compound & space group & system & expt. & theory & remark & highest phonon wavenumber at q = 0 (without LO–TO splitting) [cm⁻¹] \\
\hline
cubic Li$_{3}$Ge & No. 225 & - & - & r2SCAN meta-GGA & without LO-TO splitting & 394 \\
cubic ZrCoP & No. 216 & - & - & MACE-MPA-0 (machine-learned potential) & without LO-TO splitting & 272 \\
trigonal YbMg$_{2}$Sb$_{2}$ & No. 164 & +1.5% biaxial strain in the (0001) plane & - & DFT (PBEsol) & without LO-TO splitting & 231 \\
hexagonal BN & No. 187 & +1.5% shear strain between [1-100] and [0001] & unstrained BN (hexagonal, P63/mmc): highest zone-centre phonon 1370 cm⁻¹ (Lorentz oscillator parameters from literature infrared data) & rev-vdW-DF2 & doubtful: differences from other cells or methods may come from unequal k-meshes, smearings or other settings; without LO-TO splitting & 1345 \\
hexagonal PbGe & No. 186 & - & - & MACE-MPA-0 (machine-learned potential) & without LO-TO splitting & 161 \\
trigonal BeHgS$_{4}$Zn$_{2}$ & P3m1 & - & - & DFT (PBE) & without LO-TO splitting & 579 \\
cubic SrV$_{2}$O$_{6}$ & No. 225 & - & - & PET-MAD-S 1.6+D3(BJ) (machine-learned potential) & without LO-TO splitting & 876 \\
trigonal V$_{2}$N & No. 164 & on the lattice of Ta2N & - & PET-OMat-S (machine-learned potential) & without LO-TO splitting & 495 \\
rhombohedral W$_{3}$Mo$_{3}$Co$_{7}$ & No. 160 & - & - & PET-OMat-S (machine-learned potential) & without LO-TO splitting & 371 \\
InGaAs2 & P3m1 & - & - & PET-MAD-S 1.6 (machine-learned potential) & without LO-TO splitting & 242 \\
tetragonal PbSiGe$_{2}$ & No. 115 & - & - & DFT (PBE) & without LO-TO splitting & 339 \\
AlCl3 & C2/m & -0.5% uniaxial strain along [010] & - & PBE+D3(BJ) & without LO-TO splitting & 443 \\
cubic Na$_{2}$TaNbO$_{6}$ & No. 225 & - & - & MACE-MPA-0 (machine-learned potential) & without LO-TO splitting & 932 \\
tetragonal Cs$_{2}$SnPbCl$_{6}$ & No. 123 & - & - & DFT-LDA & without LO-TO splitting & 259 \\
SnGeSi6 & P-42m & at 1 GPa & - & SevenNet-0 (machine-learned potential) & without LO-TO splitting & 407 \\
CoC$_{2}$N$_{2}$S$_{2}$ & - & nanosheet, +6% uniaxial strain in its plane, at right angles to a shortest lattice vector & - & DFT (PBE) & without LO-TO splitting & 2060 \\
SnSSe & - & sheet, on the lattice of WSSe & - & PET-OMAD-S (machine-learned potential) & without LO-TO splitting & 343 \\
CsCl-type VRu & - & +2% biaxial strain in the (001) plane & - & DFT (PBE) & without LO-TO splitting & 81 \\
trigonal Al$_{5}$GaP$_{6}$ & No. 157 & +1.6% biaxial strain in the (0001) plane & - & r2SCAN+D3(BJ)-ATM & without LO-TO splitting & 430 \\
rhombohedral ZnSiN$_{2}$ & No. 160 & +1.6% biaxial strain in the (0001) plane, other dimensions held & - & PBE+D3(BJ) & without LO-TO splitting & 981 \\
orthorhombic HfZrTi$_{2}$Si$_{4}$ & No. 25 & - & - & MACE-MPA-0 (machine-learned potential) & without LO-TO splitting & 350 \\
tetragonal InGa$_{2}$B$_{2}$N$_{5}$ & No. 119 & - & - & PET-MAD-S 1.6 (machine-learned potential) & without LO-TO splitting & 1011 \\
orthorhombic KLaRu$_{2}$O$_{6}$ & No. 38 & +4.5% biaxial strain in the (001) plane, other dimensions held & - & MACE-MPA-0+D3(BJ) (machine-learned potential) & without LO-TO splitting & 477 \\
CaMg2Bi2 & P-3m1 & +1% biaxial strain in the (0001) plane & - & PBE+D3(BJ) & without LO-TO splitting & 239 \\
monoclinic MgCdZn$_{2}$Se$_{4}$ & No. 8 & - & - & SevenNet-0 (machine-learned potential) & without LO-TO splitting & 269 \\
rhombohedral Cd$_{2}$BiCl & No. 160 & - & - & MACE-MPA-0 (machine-learned potential) & doubtful: it relaxed to a cell whose proportions differ from the given one's by over 8%; without LO-TO splitting & 144 \\
orthorhombic GaB$_{2}$AsSb$_{2}$ & No. 44 & - & - & PET-OMat-S (machine-learned potential) & without LO-TO splitting & 593 \\
CsCl-type FeAl & - & - & - & r2SCAN meta-GGA & without LO-TO splitting & 366 \\
hexagonal NbWCo$_{6}$ & No. 187 & - & - & DFT (PBEsol) & without LO-TO splitting & 312 \\
Cd2SeTe & R3m & -1.5% biaxial strain in the (0001) plane & - & PET-OMat-S (machine-learned potential) & without LO-TO splitting & 165 \\
tetragonal TiNbC$_{2}$ & No. 123 & at 4.5 GPa & - & MACE-MPA-0 (machine-learned potential) & without LO-TO splitting & 584 \\
tetragonal GeS2 & I-42d & - & - & DFT-LDA & without LO-TO splitting & 401 \\